Ni2VAl (Fm-3m), (211) surface, no spin
functional: r²SCAN
surface energy: 2.38 J/m^2

AsBa₂NiO₃Sc (P4/nmm, tetragonal), neutral O vacancy defect, in the oxygen-rich limit
functional: r²SCAN
defect formation energy: 6.04 eV

V2O5 (C2/m)
functional: r2SCAN+rVV10
calculated density: 3.50 g/cc
energy above the convex hull of competing phases: 15 meV per atom
cohesive energy: 5.94 eV per atom
measured: V2O5 (orthorhombic, Pmmn): cohesive energy 3802 kJ/mol (atomization energy at 0 K); V2O5 (rhombic, Pmmn): density 3.357 g/cm³ (291 K)

HfSbZr₂ (I4̄, tetragonal)
functional: r²SCAN
bulk elastic modulus: 116 GPa

MoGa15Ge4Sb8Te4 (P1)
functional: r2SCAN+rVV10
enthalpy of formation: -0.12 eV per atom

rock-salt PoSr
functional: r²SCAN
calculated density: 6.11 g/cc
energy above the convex hull of competing phases: -370 meV per atom
cohesive energy: 3.76 eV per atom
measured: density 6.3 g/cm³ (halite type)

Au₃Pd₁₂Sb (P4/mmm, tetragonal)
functional: r²SCAN
enthalpy of formation: -0.15 eV per atom

ordered In₀.₁₂₅Ga₀.₈₇₅As (F4̄3m, cubic), Li interstitial defect
functional: a hydrogen-like model (on r2SCAN's band mass)
remark: a hydrogen-like estimate
donor CTL below the CB minimum: 0.00 eV
depth ΔE of the deepest defect level from the closer of E_c and E_v: 0.00 eV

N₃SiTi₄ (P6₃/mmc, hexagonal)
functional: r²SCAN
bulk elastic modulus: 232 GPa

GeSiON2 (Cm)
functional: evGW0 from r2SCAN
minimum direct band gap (evGW0): 6.42 eV

Fe₇Ni₅ (P4/mmm, tetragonal)
functional: r²SCAN
calculated density: 8.39 g/cc
energy above the convex hull of competing phases: 14 meV per atom
cohesive energy: 4.74 eV per atom
density of states at the Fermi level: 0.64 per eV per atom

Bi₃S₆Sb (P2₁/m, monoclinic), neutral S vacancy defect
functional: r2SCAN+D4
change in net spin moment caused by a single vacancy: 0.00 μB

Al₂Cu₃ (R3̄m, rhombohedral)
functional: r²SCAN
bulk elastic modulus: 142 GPa

B₆Ba₂O₁₂Pb (R3̄c, rhombohedral)
functional: r2SCAN+rVV10
enthalpy of formation: -2.72 eV per atom

hafnon (HfO₄Si)
functional: r2SCAN+rVV10
enthalpy of formation: -3.53 eV per atom
measured: formation enthalpy -2050 kJ/mol (powder, 298 K, drop solution calorimetry)

Ca₂₃Hf₄MoO₃₂ (Cmmm, orthorhombic)
functional: r²SCAN
remark: the magnetic order is undecided
magnetization M: 0.03 μB/atom

perovskite InO₃Sm, (121) surface plane
functional: r²SCAN
remark: 4f levels left out
semi-local DFT electron affinity (EA): 3.30 eV
ionisation potential from a semi-local functional: 6.73 eV

Gd₂O₆Te (P2₁2₁2₁, orthorhombic), (120) surface plane
functional: r²SCAN
ΔE_ads(H₂O) at a metal/metalloid cation site: -1.59 eV
ΔE_ads(NH₃) at a metal/metalloid cation site: -1.47 eV
adsorption energy difference (H₂O minus NH₃) at a metal or metalloid cation site: -0.13 eV

Sc3WO7 (C2), no spin
functional: r²SCAN
calculated density: 5.77 g/cc
cohesive energy: 6.90 eV per atom

Hf3TiN (C2/m), dilute Cu solute
functional: r²SCAN
ΔH_sol(Cu): 1.36 eV
ΔH_sol(Cu) at saturation: 1.90 eV
change in supercell volume due to one Cu atom: 10.5 Å3
heat of solution at saturation minus that from the element: 0.54 eV

BaSe₂Te (Pm, monoclinic)
functional: r2SCAN+rVV10
magnetization M: 0.00 μB/atom

N₄Sr₄U (C2/m, monoclinic)
functional: r2SCAN+rVV10
calculated density: 5.90 g/cc
energy above the convex hull of competing phases: 60 meV per atom
cohesive energy: 4.80 eV per atom
density of states at the Fermi level: 0.13 per eV per atom

LiPb2NiO6 (P1)
functional: r²SCAN
bulk elastic modulus: 103 GPa

ZnAl2GeN4 (Pmn21)
functional: HSE06 with spin-orbit coupling where it matters, at 300 K
HSE06 density-of-states hole mass m_dh: 2.68 m₀